DFT results

[HSE03] Ti2HfSn in Cmcm, orthorhombic: calculated band gap E_g = 0.00 eV
[DFT-LDA] B2 NiMn, uniaxial strain ε = +4.5% along [001]: net magnetization = 2.14 Bohr magnetons per atom
[HSE] La2AgIn3 in P3m1, trigonal, under 3 GPa pressure: electronic DOS in a window of about ±0.2 eV centered on the Fermi energy = 0.132 states/eV per atom
[DFT-LDA] Ga3P2As in P3m1, trigonal: calculated band gap E_g = 1.02 eV
[GGA-PBEsol] K2GaH5 in P4/mmm: calculated band gap E_g = 0.91 eV
[r²SCAN] VMoN in P4/nmm, tetragonal: mean atomic volume = 11.0 Å³/atom
[HSE] BaCaAs2 in P-6m2, hexagonal, uniaxial strain ε = +2% along [1-100]: mean atomic volume = 31.8 Å³/atom
[GGA-PBEsol] YTaO4 (yttrium orthotantalate) in Cmc2_1, orthorhombic: mean atomic volume = 13.1 Å³/atom; vs experimental value: YTaO4 (P2/c): volume = 12.22 Å³/atom (diffraction)